DFT results

trigonal CsCu3S2 (cesium copper sulfide) in P-3m1, No. 164 / HSE / theoretical minimum vertical band gap 2.723 eV
rock-salt titanium nitride / r²SCAN / elastic modulus C44 176.4 GPa; vs experiment: C44 163 GPa (cubic)
V2AgO4 in Pmma / r²SCAN / largest on-site spin moment 1.740 μB
CdI2-type iridium ditelluride / GGA-PBEsol / average DOS within approximately ±0.2 eV of the Fermi level 0.570 states/eV per atom / isotropically averaged Drude plasma energy 5.173 eV / intraband plasma frequency ω_p (E ∥ ab) 5.611 eV / intraband plasma energy for polarisation parallel to the c axis 4.162 eV / ρ_0λ averaged over transport directions 12.62 10⁻¹⁶ Ω m² / basal-plane ρλ 10.83 10⁻¹⁶ Ω m²; vs experiment: plasma energy 4.84 eV (roughly, in the basal plane, at 300 K, by optical reflectance, on a single crystal)
monoclinic ordered Ge0.5Si0.5O2 in P21/c, No. 14, +0.75% axial strain in the [001] direction / r²SCAN / longest Ge bond length in the first coordination shell 1.890 angstrom / mean transverse strain ε_trans -0.205 %
cubic YMn7O12 (yttrium manganese oxide) in Im-3, No. 204 / PBE+U / cell volume per atom 10.7 Å3/atom
famatinite-type Ga0.75Al0.25As, uniaxial [100] strain of +3%, laterally clamped / GGA-PBEsol / lowest zone-center optical phonon frequency (negative if imaginary) 77.41 1/cm
hcp ruthenium in P63/mmc, No. 194, at 2.5 gigapascals / GFN1-xTB (tight binding) / cell volume per atom 13.9 Å3/atom; vs experiment: Ru (P63/mmc) at ambient pressure: volume 13.57 Å³/atom (diffraction)
monoclinic ordered Ga1.5Al0.5O3 in Cm, No. 8, (100) biaxial strain, ε = -1.6% / HSE06@PBE / theoretical bandgap energy 4.34 eV; vs experiment: Ga1.5Al0.5O3 (alloy, monoclinic beta, C2/m): band gap 5.15 eV (film, XPS energy loss onset)
rhombohedral AlGaCO in R3m, No. 160 / MACE-MPA-0 (machine-learned potential) / lowest zone-center optical phonon frequency (negative if imaginary) 132.9 1/cm
La2ScInO6 in P21/c, +1.2% biaxial strain in the (001) plane / vdW-DF-C09 / theoretical bandgap energy 4.16 eV
tetragonal scandium niobate (ScNbO4) in P-4m2, No. 115 / GGA-PBE / direction-averaged hole mass m_h (harmonic mean) 1.439 mₑ
hexagonal Na2AgSn intermetallic in P63/mmc, No. 194 / GGA-PBE / ΔE_f -0.15 eV atom⁻¹
rhombohedral PdNi4 intermetallic in R-3m, No. 166, FM / GGA-PBEsol / cell volume per atom 11.4 Å3/atom
hexagonal WReS2Te2 in P-6m2, No. 187, at 6 gigapascals / PBE+D3(BJ) / a-axis lattice constant 3.187 angstrom / lattice constant c 12.57 angstrom / mass density 10.36 g/cc / mean NN distance 2.550 angstrom / mean distance between the rhenium site and the 6 closest atoms 2.691 angstrom
rhombohedral ScInBi2O6 (scandium indium bismuth oxide) in R3, No. 146 / GGA-PBE / direction-averaged hole mass m_h (harmonic mean) 4.341 mₑ